DFT results

Q: What does DFT-PBEsol give for GaP (Pa-3)?
A: The mean atomic volume is 18.7 Å³/atom.
Experimentally, GaP (F-43m) has a volume of 20.24 Å³/atom (diffraction).

Q: What does optB88-vdW give for SnZrSr2O6 (I4/m)?
A: The mean atomic volume is 14.0 Å³/atom.

Q: What does SevenNet-0 (machine-learned potential) give for VMnNi6 (Pmm2) (remark: without LO-TO splitting)?
A: The top zone-centre optical mode is 292 cm⁻¹.

Q: What does DFT-PBEsol give for ZrGa2BaO6 (P4/mmm) (remark: without LO-TO splitting)?
A: The top zone-centre optical mode is 784 cm⁻¹.

Task: estimate the PBE+D3(BJ) result for Sn3Se4Te2 (P-3m1) (-1% biaxial strain parallel to (0001)).
Answer: cell length a 3.864 Å, lattice parameter c 18.61 Å, density ρ 6.400 g/cm^3, average distance from each atom to its closest neighbor 2.800 Å, minimum first-shell coordination distance d_min of Sn 2.734 Å and first-shell Sn bond distance (max.) 2.921 Å

Task: estimate the DFT-r2SCAN result for CsCl-type HgLa (Pm-3m) (+3% biaxial strain parallel to (001)) (remark: without LO-TO splitting).
Answer: top zone-centre optical mode 73 cm⁻¹

Task: estimate the DFT-PBEsol result for GaAl2PAs2 (P3m1) (-0.5% uniaxial strain along [0001]).
Answer: static relative permittivity 12.3

Q: What does DFT-r2SCAN give for Li10Mn3F16 (R-3m)?
A: The highest spin moment of any atom is 4.580 Bohr magnetons.

Q: What does PET-OMat-S (machine-learned potential) give for VAl (P-6m2)?
A: The lowest optical-branch frequency at the BZ center (negative for an imaginary mode) is 195.2 cm⁻¹.

Task: estimate the SevenNet-l3i5+D3(BJ) (machine-learned potential) result for In6GaAlN8 (Pm) (-1% biaxial strain in the (001) plane).
Answer: elastic strain energy 2.461 meV per atom and average in-plane stress (tensile positive) -2.750 GPa

Task: estimate the DFT-PBEsol result for Sc2InGaO6 (R3) (+1% biaxial strain in the (0001) plane) (remark: doubtful).
Answer: orientationally averaged effective hole mass (harmonic average) 2.326 m_e

Task: estimate the DFT-PBEsol result for CaCu5-type Co5La ((0001) in-plane biaxial strain of +2%, no out-of-plane cell relaxation).
Answer: net magnetization 1.19 μ_B/atom
Experimentally, unstrained Co5La (CaCu5 type, P6/mmm) has a saturation moment per atom of 1.18 μB.

Task: estimate the PET-OMat-S (machine-learned potential) result for MnS2 (Fd-3m) (remark: doubtful: it includes the strain energy of another functional's geometry).
Answer: formation energy from the elements -0.57 eV atom⁻¹
In the lab, MnS2 (hauerite, Pa-3) shows a formation enthalpy of -223.8 kJ/mol (298 K).

Task: estimate the DFT-PBEsol result for AlMgSe2I (P2/m).
Answer: minimum first-shell coordination distance d_min of Al 2.473 Å and first-shell Al bond distance (max.) 2.473 Å

Task: estimate the HSE06@PBE result for antifluorite Li2S (Fm-3m).
Answer: calculated minimum direct band gap 5.407 eV

Task: estimate the DFT-PBE result for AgLiTa2O6 (Cmmm).
Answer: lowest optical-branch frequency at the BZ center (negative for an imaginary mode) -202.2 cm⁻¹, average electronic part of the relative permittivity 6.118 and n∞ (orientational average) 2.474